[PBE+D3(BJ)] monoclinic InAlSe2 (space group Cm, no. 8): lattice constant a = 11.37 Å, lattice constant b = 3.941 Å, lattice constant c = 13.63 Å, density = 5.215 g/cm³, mean distance to the nearest neighbour = 2.567 Å, β of the conventional cell = 110.3 °
[PBEsol] tetragonal AgBiOTe (space group P4/nmm, no. 129): lattice constant a = 4.059 Å, lattice constant c = 9.948 Å, density = 9.330 g/cm³, mean distance to the nearest neighbour = 2.610 Å
[PBEsol] Co2Ni2SiGe (space group Pm), -0.75% uniaxial strain along [001]: lattice constant a = 4.956 Å, lattice constant b = 3.720 Å, lattice constant c = 7.042 Å, density = 8.594 g/cm³, mean distance to the nearest neighbour = 2.302 Å, shortest distance from Co to its first shell of neighbours = 2.228 Å
[PBEsol] 19H-SiC (space group P3m1, no. 156): lattice constant a = 3.080 Å, lattice constant c = 47.87 Å, density = 3.216 g/cm³, mean distance to the nearest neighbour = 1.886 Å, shortest distance from C to its first shell of neighbours = 1.885 Å, longest distance from C to its first shell of neighbours = 1.895 Å [measured: a = 3.08, c = 47.85 Å (19H); SiC (phase not stated): density 3.22 g/cm³ (whisker)]
[PBE] tetragonal K2OsCl5Br (space group I4mm, no. 107), -1.5% biaxial strain in the (001) plane: lattice constant a = 6.996 Å, lattice constant c = 10.32 Å, density = 3.456 g/cm³, mean distance to the nearest neighbour = 2.621 Å, shortest distance from Cl to its first shell of neighbours = 2.345 Å, longest distance from Cl to its first shell of neighbours = 2.366 Å
[r2SCAN] SrRuO3 (space group Pnma), -2.4% biaxial strain in the (100) plane: lattice constant a = 5.713 Å, lattice constant b = 7.662 Å, lattice constant c = 5.434 Å, density = 6.610 g/cm³, mean distance to the nearest neighbour = 2.069 Å, shortest distance from Ru to its first shell of neighbours = 1.933 Å [measured: SrRuO3 (orthorhombic perovskite, Pnma): a = 5.532, b = 7.849, c = 5.573 Å (Pnma setting, powder XRD, on the paper's own axes); unstrained SrRuO3 (orthorhombic, Pnma): density 6.484 g/cm³]
[PBE] Fe5CoSe6 (space group P-3m1), +1.5% uniaxial strain along [11-20]: lattice constant a = 3.800 Å, lattice constant c = 15.11 Å, density = 7.062 g/cm³, mean distance to the nearest neighbour = 2.480 Å, shortest distance from Se to its first shell of neighbours = 2.494 Å, longest distance from Se to its first shell of neighbours = 2.602 Å
[PBE] rhombohedral CsO3Cl (space group R3m, no. 160), +1.5% biaxial strain in the (11-20) plane: lattice constant a = 6.539 Å, density = 3.270 g/cm³, mean distance to the nearest neighbour = 1.867 Å, shortest distance from Cl to its first shell of neighbours = 1.510 Å, longest distance from Cl to its first shell of neighbours = 1.511 Å, strain normal to the (11-20) plane = -1.035 % [measured: unstrained CsO3Cl (R3m): a = 6.424, c = 8.254 Å (298 K, X-ray diffraction); unstrained CsO3Cl (hexagonal, R3m): density 3.57 g/cm³ (298 K)]
[rev-vdW-DF2] rhombohedral SnGeSTe (space group R3m, no. 160): lattice constant a = 4.157 Å, lattice constant c = 21.11 Å, density = 5.536 g/cm³, mean distance to the nearest neighbour = 2.806 Å
[PBEsol] tetragonal MnCoNi6 (space group P4/mmm, no. 123), -1.6% biaxial strain in the (001) plane: lattice constant a = 3.429 Å, lattice constant c = 7.131 Å, density = 9.231 g/cm³, mean distance to the nearest neighbour = 2.425 Å, shortest distance from Ni to its first shell of neighbours = 2.425 Å, longest distance from Ni to its first shell of neighbours = 2.500 Å
[LDA] rhombohedral MgBi2TiO6 (space group R3, no. 146), +1.6% biaxial strain in the (0001) plane: lattice constant a = 5.611 Å, lattice constant c = 13.48 Å, density = 7.941 g/cm³, mean distance to the nearest neighbour = 2.032 Å, shortest distance from O to its first shell of neighbours = 1.890 Å, longest distance from O to its first shell of neighbours = 2.404 Å
[PBE+D3(BJ)] orthorhombic PbSnO2 (space group Pmma, no. 51): lattice constant a = 5.556 Å, lattice constant b = 5.550 Å, lattice constant c = 4.947 Å, density = 7.792 g/cm³, mean distance to the nearest neighbour = 2.255 Å
[PBE] orthorhombic YSc4N5 (space group Immm, no. 71), +1.5% biaxial strain in the (001) plane: lattice constant a = 3.292 Å, lattice constant b = 4.680 Å, lattice constant c = 16.15 Å, density = 4.522 g/cm³, mean distance to the nearest neighbour = 2.273 Å, shortest distance from N to its first shell of neighbours = 2.249 Å
[PBEsol] monoclinic Co2PdFe (space group P21/m, no. 11), -1.5% biaxial strain in the (001) plane: lattice constant a = 5.081 Å, lattice constant b = 2.555 Å, lattice constant c = 7.641 Å, density = 9.931 g/cm³, mean distance to the nearest neighbour = 2.465 Å, shortest distance from Fe to its first shell of neighbours = 2.459 Å
[PBE] sphalerite-type CdSe: lattice constant a = 6.202 Å, density = 5.329 g/cm³, mean distance to the nearest neighbour = 2.686 Å [measured: a = 6.084 Å (sphalerite), density 5.57 g/cm³ (sphalerite)]
[PBE] tetragonal K2NaCl3 (space group I4/mmm, no. 139), -2% biaxial strain in the (001) plane: lattice constant a = 4.294 Å, lattice constant c = 18.46 Å, density = 2.025 g/cm³, mean distance to the nearest neighbour = 2.982 Å, shortest distance from Na to its first shell of neighbours = 2.926 Å, longest distance from Na to its first shell of neighbours = 3.036 Å
[PBEsol] orthorhombic Cu2CoSnS4 (space group Fmm2, no. 42), +1% uniaxial strain along [010]: lattice constant a = 7.538 Å, lattice constant b = 7.644 Å, lattice constant c = 10.41 Å, density = 4.792 g/cm³, mean distance to the nearest neighbour = 2.257 Å, shortest distance from Co to its first shell of neighbours = 2.210 Å [measured: unstrained Cu2CoSnS4 (tetragonal, I-42m): density 4.577 g/cm³ (calculated from lattice parameters, X-ray)]
[PBE+D3(BJ)] monoclinic BiSb3Se4Te2 (space group Pm, no. 6), +0.8% biaxial strain in the (001) plane: lattice constant a = 7.237 Å, lattice constant b = 4.168 Å, lattice constant c = 9.787 Å, density = 6.646 g/cm³, mean distance to the nearest neighbour = 2.860 Å, shortest distance from Bi to its first shell of neighbours = 2.907 Å
[PBE+D3(BJ)] hexagonal MoReS2Se2 (space group P-6m2, no. 187), -1% uniaxial strain along [1-100]: lattice constant a = 3.132 Å, lattice constant c = 12.57 Å, density = 7.796 g/cm³, mean distance to the nearest neighbour = 2.464 Å, shortest distance from Mo to its first shell of neighbours = 2.395 Å, longest distance from Mo to its first shell of neighbours = 2.402 Å
[r2SCAN+D3(BJ)] tetragonal MgZnCl4 (space group P-4m2, no. 115), -2% uniaxial strain along [110]: lattice constant a = 3.744 Å, lattice constant c = 10.48 Å, density = 2.617 g/cm³, mean distance to the nearest neighbour = 2.306 Å, shortest distance from Zn to its first shell of neighbours = 2.283 Å, longest distance from Zn to its first shell of neighbours = 2.283 Å
[r2SCAN] monoclinic Y3InN4 (space group C2/m, no. 12), C2/m order with 42% unlike pairs: lattice constant a = 11.29 Å, lattice constant b = 3.435 Å, lattice constant c = 5.936 Å, density = 6.400 g/cm³, mean distance to the nearest neighbour = 2.410 Å
[PBE] Zr5Co4Ni (space group P4/mmm): lattice constant a = 3.193 Å, lattice constant c = 16.02 Å
[PBE+U] hexagonal TlCr3TaO9 (space group P-6c2, no. 188): lattice constant a = 7.210 Å, lattice constant c = 10.51 Å
[PBE] tetragonal Tb4Co4Ge7 (space group I4/mmm, no. 139): lattice constant a = 13.76 Å, lattice constant c = 5.408 Å